First-principles data

Crystal & Space group & System & observed & Functional & Remark & V/N [Å3/atom] \\
\hline
rhombohedral VGe$_2$Sb & R3m & -0.8% equibiaxial strain in (0001) & - & PET-OMAD-S (machine-learned potential) & - & 19.0 \\
rhombohedral CdMnTe$_2$ (cadmium manganese telluride) & R3m & - & - & PBEsol & not the ground state & 32.3 \\
SnGe3O8 & C2/m & - & - & PET-OMat-S+D3(BJ) (machine-learned potential) & - & 10.3 \\
trigonal TaMo$_2$N$_3$ (tantalum molybdenum nitride) & P$\bar{3}$m1 & - & - & PBEsol & - & 10.1 \\
orthorhombic Al$_3$InP$_2$As$_2$ & Pmm2 & -1.6% [100] uniaxial strain & - & GFN1-xTB (tight binding) & - & 22.5 \\
orthorhombic GaB$_2$P$_3$ & Cmc2$_1$ & +1.2% equibiaxial strain in (100) & - & CHGNet 0.3.0 (machine-learned potential) & - & 14.5 \\
C14 Laves phase Fe$_2$Ti & P6$_3$/mmc & -0.8% equibiaxial strain in (0001) & unstrained Fe2Ti (P63/mmc): volume = 13.00 Å³/atom (diffraction) & LDA & - & 11.4 \\
orthorhombic HfSnO$_4$ (hafnium tin oxide) & Cmmm & +3% [100] uniaxial strain & - & PBE & - & 13.0 \\